The (110) surface of AgInBi in F-43m (4.8 Å film) was studied in PBEsol+D3(BJ), where its calculated band gap equals 0.0 eV.
Rh4NiZn in C2/m was studied in HSE06, where its calculated band gap equals 0.0 eV.
SrLa2Cu6 in P6/mmm, No. 191 was studied in HSEsol, where its calculated band gap equals 0.0 eV.
a (110)-oriented Hf2NbGe surface in P4/mmm, No. 123 (d_slab = 7.4 Å) was studied in GGA-PBEsol, where its calculated band gap equals 0.0 eV.
a (100)-oriented Ni3GeSe4 surface in I-42m, No. 121 (d_slab = 8.1 Å) was studied in PBEsol+DMFT, where its calculated band gap equals 0.0 eV.
Within HSE06, a (11-20)-oriented K3Na3Bi2 surface in P3m1, No. 156 (d_slab = 11.3 Å) is found to have a calculated band gap of 0.5 eV.
MnCo2Zn in Fm-3m, No. 225 was studied in OFR2, where its calculated band gap equals 0.0 eV.
Within HSE06, gamma-CsPbI3 is found to have a calculated band gap of 3.3 eV.
Measurements on Ga2SeTe2 (defect zincblende with ordered vacancy planes, F-43m) find a band gap of 1.22 eV (optical transmission and reflectance). Within r²SCANh, Ga2SeTe2 in Cm, No. 8 is found to have a calculated band gap of 2.0 eV.
a (010)-oriented Hf2ZrIn3 surface in Cmmm, No. 65 (d_slab = 19.7 Å) was studied in SOGGA, where its calculated band gap equals 0.0 eV.
a (010)-oriented AgSnInSe3 surface in Cmcm, No. 63 (d_slab = 13.4 Å) was studied in r²SCAN+rVV10, where its calculated band gap equals 1.2 eV.
A (111)-cut slab of Cr2Pt6B (≈14-Å-thick layer with the outermost Cr substituted by Mo, indices in the ordered crystal's lattice basis) was studied in HSE06, where its calculated band gap equals 0.0 eV.
Within optB88-vdW, the (110) surface of Zr2MoAu in P4/mmm (4.8 Å film) is found to have a calculated band gap of 0.0 eV.
a (10-10)-oriented ThPtAl surface in P-62m, No. 189 (d_slab = 18.7 Å) was studied in TASK, where its calculated band gap equals 0.0 eV.
Ba4SnGe3O12 in P1, No. 1 was studied in HSE06, where its calculated band gap equals 4.7 eV.
CaSc2Pt3 in P4/mmm was studied in rev-vdW-DF2, where its calculated band gap equals 0.0 eV.